{"compound": "Na2Cd3Te4", "space_group": "P-43m", "system": "on the lattice of Na2Mg3Te4", "method": "PBE0", "calculated E_gap [eV]": 2.60}
{"compound": "rutile magnesium fluoride", "system": "-1% biaxial strain in the (001) plane", "lab value": "unstrained MgF2 (P42/mnm): band gap = 12.2 eV", "method": "GW (G0W0@PBE)", "calculated E_gap [eV]": 11.25}
{"compound": "α-boron", "space_group": "R-3m, #166", "system": "+2.4% shear strain between [1-100] and [0001]", "lab value": "unstrained B (phase not stated): band gap = 1.5 eV (300 K)", "method": "GW (G0W0@PBE)", "calculated E_gap [eV]": 1.91}
{"compound": "SrEu2P2O8", "space_group": "R-3m, #166", "method": "HSE06", "calculated E_gap [eV]": 3.39}
{"compound": "baddeleyite-type hafnium oxide", "system": "+3% uniaxial strain along [100], other dimensions held", "lab value": "unstrained HfO2 (P21/c): band gap = 5.9 eV", "method": "HSE06@PBE", "calculated E_gap [eV]": 5.73}
{"compound": "zinc oxide (ZnO)", "system": "+2% uniaxial strain along [11-20]", "lab value": "unstrained ZnO (P63mc): band gap = 3.37 eV (powder, 10 K, photoluminescence)", "method": "WC", "calculated E_gap [eV]": 0.56}
{"compound": "MoZrSi2", "space_group": "Pmm2, #25", "method": "PBE", "calculated E_gap [eV]": 0.00}
{"compound": "GeHfCSn", "space_group": "R3m, #160", "system": "at 1 GPa", "method": "PBE", "calculated E_gap [eV]": 0.00}
{"compound": "wurtzite AlN", "space_group": "P63mc", "system": "+2.4% uniaxial strain along [0001], other dimensions held", "lab value": "unstrained AlN (adamantine, P63mc): band gap = 6.2 eV (300 K)", "method": "HSE06@PBE", "calculated E_gap [eV]": 5.41}
{"compound": "NaSb2NbO6", "space_group": "P4mm, #99", "method": "r2SCAN", "calculated E_gap [eV]": 0.99}
{"compound": "VTaO4", "space_group": "Cmmm", "system": "+1.2% uniaxial strain along [001]", "method": "PBE", "calculated E_gap [eV]": 0.00}
{"compound": "SnHfS4", "space_group": "P3m1, #156", "method": "PBE0", "calculated E_gap [eV]": 2.61}
{"compound": "BST50 (BaSrTi2O6)", "space_group": "P4/mmm, #123", "lab value": "Ba0.5Sr0.5TiO3 (alloy, Pm-3m): optical gap = 3.05 eV (film, spin-coated at 5500 rpm on Si(100), annealed 850 C, reflectance Tauc plot)", "method": "PBE", "calculated E_gap [eV]": 1.70}
{"compound": "SnTiBa2O6", "space_group": "Fm-3m, #225", "method": "HSEsol", "calculated E_gap [eV]": 4.26}
{"compound": "Zn5MgO6", "space_group": "R3, #146", "system": "+2% biaxial strain in the (0001) plane", "method": "PBE+D3", "calculated E_gap [eV]": 1.21}
{"compound": "hexagonal GaTe", "space_group": "P63/mmc", "lab value": "GaTe (P63/mmc): smallest direct gap = 1.45 eV (film, optical transmission)", "method": "PBE+D3(BJ)", "remark": "doubtful: the gap is so narrow that the bands may be crossed or inverted", "calculated E_gap [eV]": 0.01}